Calculated properties

| Compound | Symmetry | Case | lab value | Theory | Remark | Calculated electronic band gap [eV] |
|---|---|---|---|---|---|---|
| SnHfSiGeO7 | P1 | - | - | HSE06 | - | 4.14 |
| ZnVN2 | R-3m | on the lattice of MgVN2 | - | r2SCAN | - | 0.00 |
| Sc2InAlN4 | R3m | +0.75% biaxial strain in the (0001) plane | - | mBJ | - | 1.90 |
| ordered AuTe0.5S0.5 | Cmc2_1 | - | - | LDA | - | 0.00 |
| In2Ti2O7 | C2/m | -3% biaxial strain in the (001) plane, other dimensions held | - | HLE17 | - | 3.56 |
| PdCuO2 | R-3m | - | - | HSE06 | doubtful: the run may have ended in a false, metastable or unconverged electronic or spin state | 0.00 |
| IrSn2 | Fm-3m | - | band gap = 0 eV (a metal, no gap) | HSE12 | - | 0.00 |
| ZrRuSi2 | R-3m | on the lattice of ZrCoSi2 | - | LDA | - | 0.00 |
| MgGa2PbN4 | I-42m | on the lattice of MgGa2SnN4 | - | HSE06 | - | 1.82 |
| YMnPb | P6_3/mmc | on the lattice of ScMnPb | - | vdW-DF | - | 0.00 |
| Cu2HgSnS4 | I-42m | +0.75% biaxial strain in the (001) plane | unstrained Cu2HgSnS4 (I-42m): band gap = 0.83 eV (powder, UV/Vis/NIR diffuse reflectance) | PBEsol | - | 0.00 |
| chalcopyrite CuBSe2 | - | -1.5% biaxial strain in the (100) plane | - | revTPSS | - | 1.33 |
| Al5P4As | I-4m2 | -3.6% uniaxial strain along [100], other dimensions held | - | ωB97X | doubtful: the k-mesh, or the interpolation on it, may be too coarse | 7.36 |
| LaPtPdIn | R3m | - | - | LDA | - | 0.00 |
| Si2STeSe2 | Cm | - | - | HSE06+D3(BJ) | - | 2.12 |
| wurtzite InP | P63mc | -1.6% uniaxial strain along [11-20] | InP (P63mc): band gap = 1.42 eV (nanostructure, 300 K, photoluminescence) | TASK | - | 1.80 |